DFT results

Q: What does anisotropic Eliashberg theory in PBEsol give for La2Ni2In (Cmmm, orthorhombic)?
A: The critical temperature within the anisotropic Migdal–Eliashberg formalism is 1.2 K.
Experiment gives La2Ni2In (P4/mbm) a superconducting temperature of 0.89 K (on a single crystal).

Task: estimate the DFT-r2SCAN result for mercury tungstate (HgWO4) (C2/c, monoclinic).
Answer: E_f -1.71 eV/atom
As measured, HgWO4 (C2/c) has a formation enthalpy of -937 kJ/mol, or -1.62 eV/atom (298 K).

Q: What does DFT-r2SCAN give for HgZnGeS4 (I-4, tetragonal)?
A: The volumetric mass density is 4.76 g/cm3, the energy above the lowest-energy combination of other phases is 10 meV per atom and the energy of cohesion is 3.03 eV/atom.

Task: estimate the DFT (LDA) result for α-sodium aluminate (R-3m, rhombohedral).
Answer: inverse absorption coefficient α⁻¹ at 30.4 nm from time-dependent density functional theory 19.2 nm, inverse absorption coefficient α⁻¹ at 58.4 nm from time-dependent density functional theory 7.5 nm, 30.4 nm reflectivity calculated with time-dependent DFT 0.59 % and 58.4 nm reflectivity calculated with time-dependent DFT 15.9 %

Q: What does r²SCAN+rVV10 give for Li2CdSnS4 (Pmn21)?
A: The volumetric mass density is 3.45 g/cm3, the energy above the lowest-energy combination of other phases is -11 meV per atom and the energy of cohesion is 3.55 eV/atom.

Q: What does r²SCAN+rVV10 give for Cs2PtTe (P-3m1, trigonal)?
A: The volumetric mass density is 5.95 g/cm3 and the energy of cohesion is 3.20 eV/atom.

Task: estimate the DFT-r2SCAN result for Mg3PdPt2 (P4/mmm).
Answer: volumetric mass density 10.16 g/cm3, energy above the lowest-energy combination of other phases 3 meV per atom, energy of cohesion 4.28 eV/atom and N(EF) 0.20 per eV per atom

Task: estimate the r²SCAN+rVV10 result for TiNb4Sb2Te2 (C2/m, monoclinic).
Answer: net magnetic moment μ 0.00 μB per atom

Task: estimate the r²SCAN+rVV10 result for RbAlSi2Te6 (P1, triclinic).
Answer: static k value 9.6

Q: What does r²SCAN, from the optical spectrum give for Mg6AuGa2 (P-62m, hexagonal)?
A: The Drude plasma energy ħω_p is 5.23 eV.

Task: estimate the DD-r²SCANH with spin-orbit coupling result for BaAl2Te4 (P4/nbm).
Answer: calculated band-gap energy 2.47 eV

Task: estimate the DFT-r2SCAN result for SrMgAu (Pnma, orthorhombic).
Answer: volume 26.3 Å3/atom

Task: estimate the r²SCAN+rVV10 result for spinel-type HgAl2Se4.
Answer: Fröhlich αe 0.33, binding energy of the large electron polaron 9.1 meV, total (electronic + ionic) dielectric constant used for polaron modeling 15.5 and mean longitudinal optical phonon energy ħω_LO 27 meV

Q: What does DFT-r2SCAN give for CaMgF4 (Cmc21)?
A: The maximum thickness-shear mode (TSM) coupling k² is 59.2 %.

Task: estimate the r²SCAN+rVV10 result for Rb2NiF6 (Fm-3m).
Answer: E_f -2.53 eV/atom

Q: What does r²SCAN, for the best-conducting or the mean polarisation give for CsNb3S6 (P-31m, trigonal)?
A: The ħω_p of the lowest plasmon (most conductive polarisation or polarisation average) is 2.30 eV.